{"compound": "Tl4PuCl7", "space_group": "C2/m", "method": "r²SCAN+rVV10", "mean atomic volume [A^3/atom]": 30.5}
{"compound": "Ti4AsN2", "space_group": "Cmcm", "method": "r2SCAN", "mean atomic volume [A^3/atom]": 12.3}
{"compound": "BaNi5Sb2", "space_group": "Immm", "method": "r2SCAN", "mean atomic volume [A^3/atom]": 17.4}
{"compound": "tetragonal Pt9NbTi2", "space_group": "No. 123", "method": "r2SCAN", "mean atomic volume [A^3/atom]": 15.3}
{"compound": "orthorhombic ZnRh5", "space_group": "No. 65", "method": "r2SCAN", "mean atomic volume [A^3/atom]": 13.7}
{"compound": "triclinic AlGdBa2Se5", "space_group": "No. 2", "method": "r²SCAN+rVV10", "mean atomic volume [A^3/atom]": 29.4}
{"compound": "triclinic C16H14N2O4S", "space_group": "No. 2", "method": "r²SCAN+rVV10", "mean atomic volume [A^3/atom]": 9.7}
{"compound": "orthorhombic Ga2PtSc", "space_group": "No. 63", "method": "r2SCAN", "mean atomic volume [A^3/atom]": 16.9}
{"compound": "orthorhombic GaLa6Si2", "space_group": "No. 71", "method": "r2SCAN", "mean atomic volume [A^3/atom]": 30.3}
{"compound": "monoclinic NiCuF4", "space_group": "No. 14", "method": "r²SCAN+U", "mean atomic volume [A^3/atom]": 11.2}
{"compound": "hexagonal NbTaSn2Se4", "space_group": "No. 187", "method": "r2SCAN", "mean atomic volume [A^3/atom]": 23.7}
{"compound": "Au2Ga2Sn", "space_group": "P63/mmc", "method": "r2SCAN", "mean atomic volume [A^3/atom]": 20.4}
{"compound": "monoclinic Ti2YCaO6", "space_group": "No. 7", "method": "r²SCAN+U", "mean atomic volume [A^3/atom]": 11.4}
{"compound": "tetragonal ZrCaAs", "space_group": "No. 139", "method": "r2SCAN", "mean atomic volume [A^3/atom]": 23.2}
{"compound": "monoclinic Ag2Pt3", "space_group": "No. 8", "method": "r2SCAN", "mean atomic volume [A^3/atom]": 15.9}
{"compound": "monoclinic AlGa3Zr3", "space_group": "No. 12", "method": "r2SCAN", "mean atomic volume [A^3/atom]": 18.6}
{"compound": "triclinic PaKRb2I8", "space_group": "No. 2", "method": "r²SCAN+rVV10", "mean atomic volume [A^3/atom]": 45.9}
{"compound": "YZrIn2", "space_group": "P4/mmm", "method": "r2SCAN", "mean atomic volume [A^3/atom]": 23.9}
{"compound": "C4H4Br2O2", "space_group": "Pbca", "method": "r²SCAN+rVV10", "mean atomic volume [A^3/atom]": 12.8, "observed": "volume = 13.82 Å³/atom (298 K, diffraction)"}
{"compound": "tetragonal Sn3Ru4Zr", "space_group": "No. 139", "method": "r2SCAN", "mean atomic volume [A^3/atom]": 16.5}
{"compound": "cubic GaCuLa2", "space_group": "No. 225", "method": "r2SCAN", "mean atomic volume [A^3/atom]": 25.9}
{"compound": "La5InTe8", "space_group": "I-4", "method": "r²SCAN+rVV10", "mean atomic volume [A^3/atom]": 32.6}
{"compound": "monoclinic C10H8AuCl2N3O3", "space_group": "No. 15", "method": "r²SCAN+rVV10", "mean atomic volume [A^3/atom]": 10.9}
{"compound": "tetragonal AuPt2Zr2", "space_group": "No. 127", "method": "r2SCAN", "mean atomic volume [A^3/atom]": 18.8}
{"compound": "C21H15NS", "space_group": "P-1", "method": "r²SCAN+rVV10", "mean atomic volume [A^3/atom]": 9.9}
{"compound": "rhombohedral Na2CsSbBr6", "space_group": "No. 146", "method": "r²SCAN+rVV10", "mean atomic volume [A^3/atom]": 33.6}
{"compound": "Li6Ir2Ge", "space_group": "R-3m", "method": "r2SCAN", "mean atomic volume [A^3/atom]": 13.4}
{"compound": "Sr3Ga2Si", "space_group": "Pnma", "method": "r2SCAN", "mean atomic volume [A^3/atom]": 30.5}
{"compound": "Cs2CrSe3", "space_group": "Cmcm", "method": "r²SCAN+rVV10", "mean atomic volume [A^3/atom]": 33.1}
{"compound": "La7Rh5", "space_group": "C2/m", "method": "r2SCAN", "mean atomic volume [A^3/atom]": 27.7}
{"compound": "quadruple perovskite Fe4Cu3CeO12", "method": "r²SCAN+U", "mean atomic volume [A^3/atom]": 10.1}
{"compound": "orthorhombic Ba5Sb2AsO", "space_group": "No. 36", "method": "r²SCAN+rVV10", "mean atomic volume [A^3/atom]": 35.0}